Benchmark for BC18OF15 (P-1)

Volume. Calculations give 11.55 Å³/atom with r2SCAN+rVV10. Experiment gives 12.62 Å³/atom (173 K, diffraction).